Simulation summary

NiCs2Cl5 (100) surface (No. 107), 7.2 Å thick film
functional: HSE06 hybrid DFT
mean distance to the nearest neighbour: 2.548 Å
distance between the film's outermost nuclei: 6.491 Å
shortest distance between two atoms: 2.196 Å

Al6CuRh5 (001) surface (No. 71), 6.4 Å thick film
functional: HSE06 hybrid DFT
remark: doubtful
density of states within about 0.2 eV of the Fermi level: 0.241 states/eV per atom

Al2BaS4 (100) surface (No. 97), 7.7 Å thick film
functional: HSE06 hybrid DFT
mean distance to the nearest neighbour: 2.391 Å
distance between the film's outermost nuclei: 6.394 Å
shortest distance between two atoms: 2.246 Å

Rh2WO6 (P42/mnm), (001) surface, 4.5 Å film
functional: r2SCAN meta-GGA
work function: 4.85 eV

Ni2LiNa3K2O4 (No. 21)
functional: r2SCAN meta-GGA
spin polarisation near the Fermi level: -100 %
largest spin moment on one atom: 0.767 μB
energy of mixing from KNa2NiO2 and KLi2NiO2 in the I4/mmm structure: 10.46 meV/atom

Ga3CuAsPTe2 (No. 24)
functional: HSE06 hybrid DFT
formation energy: -0.43 eV/atom

MgCd2HgTe4 (P3m1), (11-20) surface, 11.5 Å film
functional: DFT (PBEsol)
calculated band gap: 1.30 eV

BiSnCuCo (No. 156), neutral bismuth vacancy, 36-atom supercell, referenced to the pure elements
functional: DFT-LDA
remark: doubtful: it includes the strain energy of another functional's geometry
formation energy: 2.51 eV

Ti2Ir6B (P4/mmm)
functional: r2SCAN+SOC
density of states within about 0.4 eV of the Fermi level: 0.366 states/eV per atom

KHBrI (No. 6), iodine-site chlorine, substitution level 1/8
functional: HSE06 hybrid DFT
lattice constant a: 4.884 Å
lattice constant b: 4.688 Å
lattice constant c: 6.991 Å
mean distance from the doped site to its nearest neighbour: 1.833 Å
change in volume per atom: -3.292 %

InLaSr2Te4 (No. 10), tellurium-site antimony (next to 2 In, 1 La and 3 Sr), substitution level 1/16
functional: r2SCAN meta-GGA
substitution energy: 1.69 eV

MgSe2 (No. 12)
functional: MS0
remark: doubtful: it relaxed to a cell whose proportions differ from the given one's by over 8%
volume: 24.8 Å³/atom

Sc2C (11-20) surface (No. 164), 11.5 Å thick film
functional: MACE-MPA-0 (machine-learned potential)
surface energy: 1.52 J/m2

orthorhombic ZnCu2SiSe4, silicon-site arsenic, substitution level 1/4
functional: r2SCAN meta-GGA
substitution energy: 1.82 eV

ZnCu6Au5 (001) surface (No. 71), 5.9 Å thick film
functional: HSE06 hybrid DFT
remark: doubtful: it includes the strain energy of another functional's geometry
surface energy: 1.13 J/m2

CoAuF6, cobalt-site nickel in a sheet, substitution level 1/4
functional: DFT (PBEsol)
largest spin moment on one atom: 2.825 μB

Ag3As2O8 (No. 2), neutral silver vacancy (4-fold site), 26-atom host supercell
functional: HSE06 hybrid DFT
density of states within about 0.4 eV of the Fermi level: 0.177 states/eV per atom

rock-salt ZrAs
functional: DFT (PBEsol)
volume: 19.7 Å³/atom
experiment: ZrAs (P63/mmc): volume 20.16 Å³/atom (diffraction)

VAgF6 (No. 132), neutral vanadium vacancy, 32-atom host supercell
functional: r2SCAN+D3(BJ)
net spin moment of the cell: 1 μB
largest spin moment on one atom: 0.358 μB

Zn5Mg3O8 (No. 42), magnesium-site copper (site 2 of 2), substitution level 1/6
functional: TASK
net spin moment of the cell: 0.998 μB
largest spin moment on one atom: 0.650 μB

Co5Cr3 (No. 65)
functional: SCAN+rVV10
remark: doubtful
density of states within about 0.4 eV of the Fermi level: 0.930 states/eV per atom
spin polarisation near the Fermi level: -2.09 %
largest spin moment on one atom: 2.696 μB

HgBa2As2 (No. 36)
functional: MACE-MPA-0 (machine-learned potential)
volume: 33.6 Å³/atom

kesterite SnZnCu2S4, zinc-site nickel, substitution level 1/4
functional: r2SCAN+rVV10
net spin moment of the cell: 2 μB
largest spin moment on one atom: 1.102 μB

Mo3S2Se4 (No. 8), freestanding sheet, 1 monolayer
functional: HISS
calculated band gap: 2.01 eV